[r2SCAN+SOC] HgNaS4Sb (I-4): volume = 29.3 Å³/atom
[GGA-PBEsol] half-Heusler RuSbTa: volume = 19.2 Å³/atom
[MACE-MPA-0+D3(BJ) (machine-learned potential)] CdHgZn2S4 (Cm), +1.5% uniaxial strain along [010]: volume = 22.5 Å³/atom
[GGA-PBEsol] Ni2AuCd (P4/mmm), -0.5% uniaxial strain along [100]: volume = 13.9 Å³/atom
[HISS] ordered Ba0.5Sr0.5Ca2LaNi (I4/mmm): volume = 37.7 Å³/atom
[HSE] Ag4Pt2GaSi (P-6m2): volume = 17.4 Å³/atom
[r2SCAN+D3(BJ)-ATM] BeZn2S3 (Imm2), at 6 GPa: volume = 16.5 Å³/atom
[GGA-PBEsol] TlAlPAs (Cm): volume = 24.7 Å³/atom
[r²SCAN] GeRhV (F-43m): volume = 15.9 Å³/atom
[GGA-PBEsol] ScSnTe (P4/nmm), P = 1 GPa: volume = 23.9 Å³/atom
[r²SCAN] BCMn4 (I422): volume = 8.4 Å³/atom
[AM05] MgZn3TeSe3 (Pm): volume = 25.0 Å³/atom
[WC] Cu3La4Zn (P4/mmm), P = 8 GPa: volume = 20.8 Å³/atom
[r²SCAN] Sc2SbAsSe6 (Pm): volume = 26.3 Å³/atom
[MACE-MPA-0 (machine-learned potential)] LaAgMo2O8 (I-4): volume = 14.6 Å³/atom
[GGA-PBEsol] TiNb5 (C2/m): volume = 17.3 Å³/atom
[GGA-PBEsol] Cl4Cu2Zn (P-42m): volume = 20.8 Å³/atom
[GGA-PBEsol] Ag2BaPt3 (P6/mmm): volume = 19.6 Å³/atom
[r2SCAN-L] CrMoV2 (Fm-3m): volume = 13.4 Å³/atom
[rev-vdW-DF2] ordered Ga0.25Al0.75As0.25Sb0.75 (Amm2), P = 1 GPa: volume = 28.0 Å³/atom
[DFT-LDA] SnGeSi4 (P3m1), +1.6% uniaxial strain along [0001]: volume = 22.1 Å³/atom
[HSE] CaNi2P4 (I4/mmm): volume = 16.3 Å³/atom
[HSE] As6BGa3In2 (Pmm2): volume = 22.9 Å³/atom
[MS0] BeGe2HgP4 (I-4): volume = 19.6 Å³/atom
[SevenNet-l3i5+D3(BJ) (machine-learned potential)] Bi2Mg2Sr (I4/mmm), under biaxial strain of -1% in the (001) plane: volume = 30.1 Å³/atom
[SCAN] K2Mg2Si2O7 (P-31m), at 1.5 GPa: volume = 11.1 Å³/atom
[WC] Hf2RuTi2 (R-3m): volume = 17.6 Å³/atom
[DFT-LDA] Si-III, P = 4 GPa: volume = 16.9 Å³/atom; vs lab value: Si (Ia-3) at ambient pressure: volume = 18.26 Å³/atom (diffraction)
[GGA-PBEsol] BaN6 (Fddd): volume = 16.9 Å³/atom
[r²SCAN] As2S5 (Fdd2): volume = 30.2 Å³/atom
[r2SCAN-L] CdPb2Se2Te (P-3m1): volume = 29.1 Å³/atom
[rev-vdW-DF2] Cu2Sb-type MnAlGe (P4/nmm), -2% biaxial strain in the (110) plane: volume = 14.4 Å³/atom; vs lab value: unstrained MnAlGe (P4/nmm): volume = 15.15 Å³/atom (diffraction)